First-principles data

With SevenNet-0 (machine-learned potential), we obtain for Hf$_{3}$SnO$_{8}$ (#12) a V/N of 12.7 Å^3/atom. Calculations on a neutral Na vacancy defect (Vac$_{Na}$) in NaCrSSe (#160) (28-atom cell, from the pure elements) with SevenNet-0 (machine-learned potential) yield a ΔE$_{f}$ of 1.66 eV. With DFT-PBE, we obtain for the hexagonal Na$_{3}$P(0001) surface (#194) (13.2 Å film) a VBM depth below vacuum of 2.65 eV. With revPBE, we obtain for Pb$_{4}$Te$_{3}$Se (#221) (remark: doubtful: it includes the strain energy of another functional's geometry) an E$_{mix}$ (ref. PbSe and PbTe, both Fm$\bar{3}$m) of 23.22 meV/atom. With DFT-PBEsol, we obtain for the (110) surface of CsK3 (P4/mmm) (7.6 Å film) a nearest-neighbor distance averaged over all atoms of 4.486 angstrom, a slab thickness between the outermost nuclei of 4.788 angstrom and a minimum interatomic distance of 4.365 angstrom. With DFT-PBEsol, we obtain for V substituting for Hf (3-fold site) in HfC (P63mc) (25% V) a unit-cell parameter a of 3.574 angstrom, a cell parameter along the c axis of 10.22 angstrom, a ⟨d⟩ from the doped site to its 3 NNs of 1.987 angstrom and a relative variation of the volume per atom of -0.402 %. With DFT-PBEsol, we obtain for HgZnSe$_{2}$O$_{8}$ (#6) a unit-cell parameter a of 4.939 angstrom, a b lattice parameter of 6.393 angstrom, a cell parameter along the c axis of 4.969 angstrom, a theoretical density of 5.862 g/cc, a nearest-neighbor distance averaged over all atoms of 1.740 angstrom and an angle β between the conventional lattice vectors a and c of 94.84 deg. With WC, we obtain for the AuAlGa(110) surface (#216) (6.4 Å film) a mean density of states in a window of roughly ±0.2 eV centred on E$_{F}$ of 0.376 states/eV per atom. With PBE+D3(BJ), we obtain for Cl substituting for Se in Sb4SeTe5 (P2/m) (1 in 4) (remark: doubtful) a substitutional energy of -0.32 eV. With DFT (LDA), we obtain for the alpha-quartz GeO$_{2}$(0001) surface (7.7 Å film) a calculated band gap of 2.44 eV. Experimentally, bulk GeO2 (hexagonal, quartz type, P3121) has a band gap of 6.6 eV. With DFT-PBEsol, we obtain for VNbS$_{4}$ (#65) a V/N of 18.2 Å^3/atom. With r2SCAN+rVV10, we obtain for a neutral H interstitial in HfGeSi4N8 (I-4) (28-atom cell, from the pure elements) (remark: doubtful: it includes the strain energy of another functional's geometry) a ΔE$_{f}$ of 1.75 eV. Calculations on a two-dimensional crystal of Mo$_{2}$S$_{3}$Se (#6) (2 layers) with r2SCAN+D3(BJ) yield a nearest-neighbor distance averaged over all atoms of 2.420 angstrom, a vertical distance between the top and bottom atoms of 9.533 angstrom and an average interlayer distance d of 6.271 angstrom. With DFT-r2SCAN, we obtain for Sc$_{3}$InN$_{4}$ (#221) a V/N of 11.7 Å^3/atom. With DFT-r2SCAN, we obtain for In2Ga2AsSb3 (Cm) a V/N of 30.3 Å^3/atom. Calculations on the Au(110) surface (#229) (11.5 Å film) with DFT-r2SCAN yield a work function Φ of 5.14 eV. Experimentally, Au (fcc, Fm-3m) has a work function of 5.37 eV ((110) face).